rubidium scandium chloride RbSc2Cl7 (space group Cmmm, orthorhombic), +3% (001) biaxial strain / r2SCAN (remark: without LO-TO splitting) / highest-frequency Γ mode without LO–TO splitting 275 cm-1
Ba2CdS3 (space group Immm) / MACE-MPA-0 (machine-learned potential) (remark: without LO-TO splitting) / highest-frequency Γ mode without LO–TO splitting 232 cm-1
ilmenite-type ZnSnO3 (space group R-3), +1.2% uniaxial strain along [0001] / PET-MAD-S 1.6 (machine-learned potential) (remark: without LO-TO splitting) / highest-frequency Γ mode without LO–TO splitting 627 cm-1
Co1 Fe2 Ni1 P4 Pd4 (space group I-42m, tetragonal), [100]–[001] shear strain: +6.75% / r2SCAN (remark: without LO-TO splitting) / highest-frequency Γ mode without LO–TO splitting 458 cm-1
magnesium silver lead selenide MgAg2PbSe4 (space group I-42m, tetragonal) / MACE-MPA-0 (machine-learned potential) (remark: without LO-TO splitting) / highest-frequency Γ mode without LO–TO splitting 246 cm-1
O3 Si1 Sr1 (space group R-3, rhombohedral) / r2SCAN (remark: without LO-TO splitting) / highest-frequency Γ mode without LO–TO splitting 795 cm-1
As1 Ba1 Br1 Mg1 (space group P4/nmm, tetragonal), +1% (110) biaxial strain / r2SCAN (remark: without LO-TO splitting) / highest-frequency Γ mode without LO–TO splitting 267 cm-1
D022 NbAl3 (space group I4/mmm), -0.8% biaxial strain in the (110) plane / optB88-vdW (remark: without LO-TO splitting) / highest-frequency Γ mode without LO–TO splitting 347 cm-1
Hg3 Mg1 S2 Se2 (space group Fmm2, orthorhombic) / r2SCAN (remark: without LO-TO splitting) / highest-frequency Γ mode without LO–TO splitting 330 cm-1
lutetium silver oxide Lu3AgO6 (space group P-1, triclinic) / PBEsol (remark: without LO-TO splitting) / highest-frequency Γ mode without LO–TO splitting 618 cm-1
2H-MoTe2 (space group P63/mmc, hexagonal), -2% (0001) biaxial strain / r2SCAN+rVV10 (remark: without LO-TO splitting) / highest-frequency Γ mode without LO–TO splitting 295 cm-1 [observed: unstrained MoTe2 (P63/mmc): highest zone-centre phonon 290 cm⁻¹ (micro-Raman)]
Cu3Au-type Pt3Ge / HSE06 (remark: without LO-TO splitting) / highest-frequency Γ mode without LO–TO splitting 185 cm-1
Ru2Al3 intermetallic (space group I4/mmm, tetragonal), -4.5% (110) biaxial strain / PET-MAD-S 1.6 (machine-learned potential) (remark: without LO-TO splitting) / highest-frequency Γ mode without LO–TO splitting 475 cm-1
HfSnS2Te2 (space group P3m1) / r2SCAN+D3(BJ) (remark: without LO-TO splitting) / highest-frequency Γ mode without LO–TO splitting 303 cm-1
indium cadmium gallium fluoride InCdGaF6 (space group P312, trigonal), biaxially strained by +3.6% in the (0001) plane, cell otherwise fixed / r2SCAN (remark: without LO-TO splitting) / highest-frequency Γ mode without LO–TO splitting 487 cm-1
Ga5 In2 N6 Sb1 (space group R3m, rhombohedral) / r2SCAN (remark: without LO-TO splitting) / highest-frequency Γ mode without LO–TO splitting 744 cm-1
NiRu3Cu8 intermetallic (space group P-3m1, trigonal) / r2SCAN (remark: without LO-TO splitting) / highest-frequency Γ mode without LO–TO splitting 261 cm-1
corundum V2O3 / PET-OMat-S (machine-learned potential) (remark: doubtful: it relaxed to a cell whose proportions differ from the given one's by over 8%; without LO-TO splitting) / highest-frequency Γ mode without LO–TO splitting 659 cm-1
FrK2TaO4 (space group I-42m) / HISS (remark: without LO-TO splitting) / highest-frequency Γ mode without LO–TO splitting 869 cm-1
CuC4N2H4Cl2 (space group C2/m), at 3 GPa / rVV10 (remark: without LO-TO splitting) / highest-frequency Γ mode without LO–TO splitting 3161 cm-1
As1 Sb2 Sc4 Te1 (space group Cmmm, orthorhombic), using the Sc4Bi2AsTe cell parameters / HSE06 (remark: without LO-TO splitting) / highest-frequency Γ mode without LO–TO splitting 250 cm-1
Al1 B4 P5 (space group R3m, rhombohedral) / PBEsol (remark: without LO-TO splitting) / highest-frequency Γ mode without LO–TO splitting 782 cm-1
Cr2Mn intermetallic (space group Cmcm, orthorhombic), +1.6% (010) biaxial strain / MEAM (force field) (remark: without LO-TO splitting) / highest-frequency Γ mode without LO–TO splitting 250 cm-1
cubic CaSiO3 perovskite / HSE06 (remark: without LO-TO splitting) / highest-frequency Γ mode without LO–TO splitting 741 cm-1
gallium aluminum antimonide GaAlSb2 (space group Pmm2, orthorhombic) / r2SCAN+D3(BJ)-ATM (remark: without LO-TO splitting) / highest-frequency Γ mode without LO–TO splitting 334 cm-1
HfAu5 intermetallic (space group P-62m, hexagonal) / HSE06 (remark: without LO-TO splitting) / highest-frequency Γ mode without LO–TO splitting 136 cm-1
MoNi2Al intermetallic (space group P4/mmm, tetragonal), [110]–[001] shear strain: +1.5% / r2SCAN (remark: without LO-TO splitting) / highest-frequency Γ mode without LO–TO splitting 338 cm-1
strontium yttrium oxide Sr2Y2O5 (space group C2/m, monoclinic) / MACE-MPA-0 (machine-learned potential) (remark: without LO-TO splitting) / highest-frequency Γ mode without LO–TO splitting 501 cm-1
FeSi2 (space group Fm-3m), -0.5% biaxial strain in the (111) plane / HSE06 (remark: without LO-TO splitting) / highest-frequency Γ mode without LO–TO splitting 336 cm-1
sodium ruthenium fluoride NaRuF6 (space group R-3, rhombohedral) / HISS (remark: doubtful: it relaxed to a cell whose proportions differ from the given one's by over 8%; without LO-TO splitting) / highest-frequency Γ mode without LO–TO splitting 713 cm-1
calcium zinc oxide CaZnO2 (space group Cmcm, orthorhombic) / MACE-MPA-0 (machine-learned potential) (remark: without LO-TO splitting) / highest-frequency Γ mode without LO–TO splitting 566 cm-1
V4GaGe (space group P4/mmm), +2% biaxial strain in the (001) plane / SevenNet-l3i5 (machine-learned potential) (remark: without LO-TO splitting) / highest-frequency Γ mode without LO–TO splitting 302 cm-1